DFT results

compound, space group, system, functional, remark, result, measured
tetragonal LaSbO2Te, I4mm, -, TM, -, volume 19.6 Å³ per atom, -
orthorhombic ordered Si0.5Ge0.375Sn0.125, Cmm2, "Co replacing Si (next to 1 Ge, 2 Si and 1 Sn), substitution level 1/16", DFT (PBEsol), doubtful, substitution energy 1.25 eV, -
cubic Mn15RuN16, Im-3m, -, HSEsol, not the ground state, largest spin moment on one atom 3.762 μB, -
SrCd2Ge2, I4/mmm, "Sb substituting for Ge, 1 in 10", DFT (PBEsol), -, substitution energy 0.07 eV, -
2H ε-GaSe, -, "Pt replacing Se (site 2 of 2), substitution level 1/16", r²SCAN+rVV10, -, substitution energy 1.81 eV, -
tetragonal W3RuIr2, P4/mmm, "(101) surface, 5.4 Å slab", r²SCAN+SOC, -, density of states within about 0.2 eV of the Fermi level 0.788 states/eV per atom, -
orthorhombic TaIr, Pmma, -, SevenNet-0 (machine-learned potential), -, volume 16.2 Å³ per atom, volume = 15.47 Å³/atom (diffraction)
WCr3, Fm-3m, "(110) surface, 8.2 Å film", HSE06 hybrid DFT, doubtful: it includes the strain energy of another functional's geometry, surface energy 3.77 J/m², -
Ba2S5O, C2, -, DFT (PBEsol), doubtful: it relaxed to a cell whose proportions differ from the given one's by over 8%, theoretical band gap 0.59 eV, -
cubic Laves phase NbCr2, -, "Cd replacing Nb, substitution level 1/8", HSEsol, -, density of states within about 0.4 eV of the Fermi level 0.523 states/eV per atom, -
tetragonal Cu2MnSiS4, I-42m, "(100) surface, 7.9 Å slab", DFT (PBEsol), -, theoretical band gap 0.00 eV, -
monoclinic Hf4PdPtNi2Si4, Pm, -, HISS, -, theoretical band gap 0.87 eV, -